At the GW (G0W0 from r²SCAN) level, Y2C3N6 (space group C2/m) shows a theoretical band gap of 4.17 eV.
According to PBEsol, Ti5C2N3 (space group P-6m2) (remark: doubtful) has a resistivity from phonons at 300 K (in the basal plane) of 108.1 μΩ cm, a resistivity from phonons at 300 K (along c) of 111.0 μΩ cm, an electron-phonon coupling constant λ of 1.332 and an electrons' mean free path at 300 K of 1.155 nm.
At the SevenNet-0 (machine-learned potential) level, Ba4As2HBr (space group R-3m) (-1.5% equibiaxial strain in (0001)) (remark: doubtful: it relaxed to a cell whose proportions differ from the given one's by over 8%; without LO-TO splitting) shows a highest zone-center phonon frequency of 614 cm-1.
According to LDA, MgCd2ZnSe4 (space group P3m1) has a hole mass (harmonic mean over directions) of 0.238 m_e.
When PbCl4 (C2/c) at ambient pressure is measured, the volume is 30.40 Å³/atom (150 K, diffraction). At the rVV10 level, lead tetrachloride (PbCl4) (space group I-42m) (at 4.5 GPa) shows a volume of 24.7 Å³/atom.
At the PBEsol level, Cs2Rb2AuI2Cl (space group P2/m) shows a transverse speed of sound in a polycrystal of 1.129 km/s and an elastic Debye temperature of 104.7 K.
According to r²SCAN+rVV10, ScHfRuPt (space group F-43m) has a volume of 17.0 Å³/atom.
At the r2SCAN level, TiNbGe (space group Pmm2) shows a formation energy of -0.58 eV/atom.